formula & space group & system & functional & remark & result & experimental value \\
\hline
ScGaAlN3 & P3m1, #156 & - & M06-SX & - & computed smallest direct gap 3.647 eV & - \\
Rb2TiF6 & Fm-3m & - & B3PW91 & - & computed smallest direct gap 7.507 eV; median energy of the optical transitions 15.49 eV & - \\
hexagonal cadmium(II) selenide & - & (11-20) in-plane biaxial strain of -1% & DD-RSH-CAM & - & computed smallest direct gap 1.727 eV & unstrained CdSe (hexagonal, P63mc): band gap 1.7 eV \\
B2NP & P-4m2 & at 4 GPa & PBEsol & - & computed smallest direct gap 1.019 eV & - \\
Ga8As7Sb & P-4m2 & - & HSE06 & - & computed smallest direct gap 1.127 eV & - \\
Na2SrSnCl6 & R3, #146 & - & HSE06 & - & computed smallest direct gap 4.715 eV & - \\
Au2GeS3 & Cc, #9 & - & GW (G0W0 from HSE06) & - & computed smallest direct gap 1.119 eV & - \\
CuAlSe2 (copper aluminium diselenide) & Pm, #6 & 0.5 GPa & LDA & - & computed smallest direct gap 0.992 eV & CuAlSe2 (I-42d) at ambient pressure: band gap 2.72 eV (298 K, direct) \\
TiSiO4 & Cmmm & at 20 GPa & HSE06 & - & computed smallest direct gap 2.724 eV & - \\
Pb2CdSnTe4 & R3m, #160 & - & WC & - & computed smallest direct gap 0.531 eV & - \\
In3Ga3SSe5 & Cm, #8 & - & HISS & - & computed smallest direct gap 1.871 eV & - \\
wurtzite carborundum & - & uniaxial [1-100] strain of -1.2% & HSE03 & - & computed smallest direct gap 4.848 eV & unstrained SiC (cubic, F-43m): smallest direct gap 6.0 eV (300 K) \\
AgInTe2 & I-42d & - & r2SCAN0 & - & computed smallest direct gap 1.809 eV & smallest direct gap 1.12 eV (300 K, absorption) \\
Zn5S2Se3 & Imm2, #44 & +2.4% strain along [010], no Poisson relaxation & HSE06 & - & computed smallest direct gap 2.516 eV & ZnS0.4Se0.6 (alloy, F-43m): band gap 2.83 eV (film, optical transmittance) \\
Sc2GaAlN4 & I-4, #82 & - & HSE06 & - & computed smallest direct gap 4.174 eV & - \\
WSTe & R3m, #160 & (0001) in-plane biaxial strain of -1.5% & DD-RSH-CAM & - & computed smallest direct gap 1.925 eV & - \\
TiRuFeGe & F-43m, #216 & - & HSE06 & - & computed smallest direct gap 1.493 eV & - \\
Zr3SSe5 & P3m1, #156 & +2% biaxial strain parallel to (0001), zero out-of-plane strain & HSE06+D3(BJ) & - & computed smallest direct gap 1.434 eV; energy relative to the unstrained cell 8.845 meV/atom; mean in-plane stress, positive in tension 2.912 GPa & - \\
In2Al2AsBi3 & P3m1, #156 & - & B1WC & doubtful: the run may have ended in a false, metastable or unconverged electronic or spin state & computed smallest direct gap 0.348 eV & - \\
LuNbSe4 & C2/c, #15 & - & HSE06 & - & computed smallest direct gap 0.665 eV & - \\
ZrSnO4 & I-4m2, #119 & - & PBEsol & - & computed smallest direct gap 3.495 eV & - \\
NaAuH2 & R-3m, #166 & - & TASK & - & computed smallest direct gap 3.552 eV & - \\
Sc2Te2Se & Cc & - & GW (G0W0 from HSE06) & - & computed smallest direct gap 1.752 eV & - \\
tolovkite (IrSbS) & P213, #198 & - & HSE06 & - & computed smallest direct gap 2.422 eV & - \\